Simulation summary

r2SCAN predicts that the (11-20) surface of MnAl5 (P-62m) has a γ_surf of 1.08 J/m2.

r2SCAN+rVV10 gives CaCdZn2Te4 (I-42m) a bulk modulus of 41 GPa.

r2SCAN+rVV10 predicts that bismuth scandium oxide (BiScO3) (No. 161) has a volume per atom of 13.6 Å³/atom. Experimentally, BiScO3 (C2) has a volume of 13.73 Å³/atom (diffraction).

r2SCAN gives Ag2 Cu1 P1 S4 (No. 82) a rigidity modulus of 14 GPa and an elastic modulus of 38 GPa.